Computed values

Within PBE+D3, livingstonite HgS$_{8}$Sb$_{4}$ is found to have a calculated band gap of 0.91 eV. In the lab, it shows a band gap of 1.68 eV.
YVO4 (I41/amd) (on the r2SCAN structure) was studied in B3LYP, where its calculated band gap equals 4.78 eV. In the lab, it shows an optical gap of 3.7 eV (powder, 295 K, inflection point of the photoluminescence excitation edge).
Within DD-r2SCANH with spin-orbit coupling, cubic I$_{6}$Rb$_{2}$Te (lattice parameters and atomic positions from r2SCAN+rVV10) is found to have a calculated band gap of 1.94 eV. When I6Rb2Te (P4/mnc) is measured, the optical gap is 1.43 eV (optical).
chalcopyrite As$_{2}$CdSn (HSE06-optimized structure) was studied in G0W0 from HSE06, where its calculated band gap equals 0.24 eV. When As2CdSn (I-42d) is measured, the band gap is 0.26 eV.
Within r2SCAN with spin-orbit coupling, ISbSe (#62) (lattice parameters and atomic positions from r2SCAN+rVV10) is found to have a calculated band gap of 1.49 eV. Experimentally, it has a band gap of 1.7 eV (single crystal, indirect).
B3 MgS was studied in r2SCAN meta-GGA, where its calculated band gap equals 4.15 eV.
pyrite-type PtSb2 (Pa-3) was studied in DFT-LDA, where its calculated band gap equals 0.00 eV. In experiments on PtSb2 (Pa-3), the band gap is 0.11 eV (pyrite, little temperature dependence up to room temperature).
Within GGA-PBE, HoNiSb (#216) (remark: 4f levels left out) is found to have a calculated band gap of 0.29 eV. Measurements on it find a band gap of 0.15 eV (thermal activation gap).
Within HSE06, corrected for spin-orbit coupling, Cs$_{3}$I$_{9}$Sb$_{2}$ (#164) is found to have a calculated band gap of 1.87 eV. Experiment gives Cs3I9Sb2 (P-3m1) a band gap of 2.05 eV (layered perovskite).
Pb2Nb2O3(SeO3)4 (C2/c) (on the r2SCAN structure) was studied in CAM-B3LYP, where its calculated band gap equals 6.84 eV. Measurements on Pb2Nb2O3(SeO3)4 (monoclinic) find a band gap of 3.15 eV.
Within HSE06 hybrid DFT, Ag2CrO4 (Pnma) is found to have a calculated band gap of 2.93 eV. As measured, it has a band gap of 1.8 eV (295 K, optical absorption edge).
Within HSE06 hybrid DFT, Cs5P5Se12 (P-4) (on the r2SCAN+rVV10 structure) is found to have a calculated band gap of 2.21 eV. As measured, Cs5P5Se12 (P-4) has an optical gap of 2.17 eV (approximate absorption edge).
Within AM05, α-quartz GeO$_{2}$ is found to have a calculated band gap of 3.52 eV. Measurements on it find a band gap of 6.6 eV (hexagonal, quartz type).
scheelite GeHfO$_{4}$ was studied in vdW-DF3-opt2, where its calculated band gap equals 4.15 eV.
Se$_{5}$Th$_{2}$ (#60) was studied in HSEsol, where its calculated band gap equals 1.40 eV.
Be2(BO3)(OH) (Pbca) was studied in PBE0, where its calculated band gap equals 8.48 eV.